compound & symmetry & case & expt. & method & remark & result \\
\hline
NaNO$_2$ & Imm2, orthorhombic & at 2.5 GPa & NaNO2 (Imm2) at ambient pressure: highest zone-centre phonon 1327 cm⁻¹ (powder, Raman) & DFT-PBEsol & without LO-TO splitting & maximum zone-center phonon frequency (no LO-TO splitting) 1355 cm⁻¹ \\
Ti$_3$VC$_3$N & Amm2, orthorhombic & - & - & DFT-PBEsol & - & bulk modulus B$_0$ 290 GPa \\
half-Heusler TiIrSb & - & - & - & PBEsol+DMFT & - & largest persistent d-electron local moment in the paramagnet 0.064 μ_B; largest equal-time local magnetic moment of any d shell 1.566 μ_B \\
In$_4$B$_2$As$_3$Sb$_3$ & P3m1, trigonal & - & - & r2SCAN+SOC & doubtful & electronic DOS in a window of about ±0.4 eV centered on the Fermi energy 0.150 states/eV per atom \\
PbCdO2 & Pnma & at 8 GPa & - & PET-OMat-S+D3(BJ) (machine-learned potential) & - & volume per atom 14.8 Å^3/atom \\
TiTa$_2$W$_3$ & Cmm2, orthorhombic & - & - & PET-OMAD-S (machine-learned potential) & - & ΔH$_f$ 0.00 eV per atom \\
HfAgCu & I4mm, tetragonal & - & - & DFT-r2SCAN & - & ΔH$_f$ -0.02 eV per atom \\
Mg$_4$Cl$_3$FAt$_4$ & I-42m, tetragonal & - & - & HSE06+D3 & - & theoretical energy gap 2.23 eV \\
LuSbO$_2$ & C2/m, monoclinic & - & - & DFT-r2SCAN & - & electronic DOS in a window of about ±0.4 eV centered on the Fermi energy 0.177 states/eV per atom; maximum phonon frequency at Γ (simulation cell) 575.2 cm⁻¹ \\
Al3GaTiO8 & Cm & - & - & SevenNet-0 (machine-learned potential) & - & Voigt–Reuss–Hill shear modulus 73.73 GPa; E$_{VRH}$ 191.0 GPa; maximum phonon frequency at Γ (simulation cell) 801.0 cm⁻¹; alloy formation enthalpy from the C2/m parent compounds Ga$_4$TiO$_8$ and Al$_4$TiO$_8$ 3.547 meV per atom; Poisson's ratio (Voigt–Reuss–Hill average) 0.295; longitudinal sound speed in the polycrystalline material 8.111 km s⁻¹ \\
Mo2SiGe & Amm2 & - & - & PET-OMAD-S (machine-learned potential) & - & bulk modulus B$_0$ 202 GPa \\
ScZrRuCo & P4mm & -1.2% biaxial strain in the (100) plane & - & DFT-PBEsol & - & electronic DOS in a window of about ±0.2 eV centered on the Fermi energy 0.422 states/eV per atom; E$_{strain}$ 4.901 meV per atom; average in-plane stress (tensile positive) -4.072 GPa \\
Be$_4$SO$_3$ & Amm2, orthorhombic & - & - & r2SCAN+D3(BJ) & - & volume per atom 8.8 Å^3/atom \\
NaSr$_2$InBr$_6$ & R3, rhombohedral & - & - & MACE-MPA-0 (machine-learned potential) & - & Voigt–Reuss–Hill shear modulus 5.61 GPa; E$_{VRH}$ 15.26 GPa; elastic modulus C$_{11}$ 26.09 GPa; elastic modulus C$_{12}$ 15.60 GPa; elastic modulus C$_{13}$ 15.04 GPa; elastic modulus C$_{33}$ 20.96 GPa \\
β-W & - & +1.2% biaxial strain in the (110) plane & - & GFN1-xTB (tight binding) & - & lowest zone-center optical phonon frequency (negative if imaginary) 33.52 cm⁻¹ \\
ordered Ca$_{0.2}$Sr$_{0.8}$ & R-3m, rhombohedral & on the lattice of BaSr4 & - & DFT-PBEsol & doubtful & room-temperature resistivity 45.9 μΩ-cm \\
Ta$_2$O$_5$ & C2/m, monoclinic & at 9 GPa & Ta2O5 (phase not stated) at ambient pressure: density 8.2 g/cm³ (given as specific gravity) & DFT-r2SCAN & - & ρ 8.135 g/cm³; mean distance to the closest neighbouring atom 1.899 Å; smallest first-neighbour distance of oxygen 1.881 Å; maximum first-shell O–neighbour separation r$_{max}$ 2.034 Å; volumetric strain -26.44 % \\
NbTi3Sb2P2 & P3m1 & +3% uniaxial strain along [0001] & - & DFT-PBEsol & without LO-TO splitting & maximum zone-center phonon frequency (no LO-TO splitting) 427 cm⁻¹ \\
TiIrGe & P-6m2, hexagonal & -0.75% uniaxial strain along [0001] & - & WC & - & electronic DOS in a window of about ±0.2 eV centered on the Fermi energy 0.655 states/eV per atom; avg. Fermi velocity v$_F$ 4.303 10⁵ m/s \\
In$_2$MnZnF$_6$ & Fm-3m, cubic & -2% biaxial strain in the (110) plane & - & MACE-MPA-0 (machine-learned potential) & - & lowest zone-center optical phonon frequency (negative if imaginary) 21.04 cm⁻¹ \\
VZrPtS6 & P3m1 & - & - & rVV10 & - & ρ 4.844 g/cm³; mean distance to the closest neighbouring atom 2.476 Å; a-axis length 3.567 Å; unit-cell parameter c 16.48 Å; average nearest-neighbor distance at the 6-coordinate V site 2.447 Å \\
ordered GeS$_{1.5}$Te$_{0.5}$ & Pmn2$_1$, orthorhombic & - & - & OFR2 & doubtful: it includes the strain energy of another functional's geometry & ΔH$_f$ -0.13 eV per atom \\
Ga$_2$SiS & I-42d, tetragonal & - & - & DD-RSH-CAM & - & theoretical direct gap E$_g$,dir 2.240 eV \\
CaCu$_2$Zn$_2$ & I4/mmm, tetragonal & - & - & DFT-HSE06 & - & lowest zone-center optical phonon frequency (negative if imaginary) 90.94 cm⁻¹ \\
RbKCd$_2$Sb$_2$ & P-3m1, trigonal & - & - & PET-OMAD-S (machine-learned potential) & - & volume per atom 35.1 Å^3/atom \\
LaCuIn & P6$_3$/mmc, hexagonal & - & - & DFT-PBEsol & - & theoretical energy gap 0.00 eV \\
SrMgIn$_3$ & I-4m2, tetragonal & - & - & DFT-PBEsol & - & volume per atom 27.2 Å^3/atom \\
Mg2Hg2Se3Te & R3m & -1% biaxial strain in the (11-20) plane & - & DFT-HSE06 & - & theoretical energy gap 0.80 eV \\
Pb$_3$SnSTe$_3$ & R3m, rhombohedral & +2% uniaxial strain along [0001] & - & DFT-HSE06 & without LO-TO splitting & maximum zone-center phonon frequency (no LO-TO splitting) 186 cm⁻¹ \\
InGa$_5$As$_6$ & P31m, trigonal & +3% uniaxial strain along [11-20] & - & DFT-PBEsol & without LO-TO splitting & maximum zone-center phonon frequency (no LO-TO splitting) 260 cm⁻¹ \\
Nb$_3$Zn$_2$In & P4/mmm, tetragonal & on the lattice of Hf3Zn2In & - & DFT-PBEsol & - & electronic DOS in a window of about ±0.2 eV centered on the Fermi energy 0.570 states/eV per atom \\
MgB$_2$SiO$_6$ & R-3, rhombohedral & - & - & DFT-r2SCAN & doubtful & directionally averaged hole effective mass (harmonic mean) 1.403 m₀ \\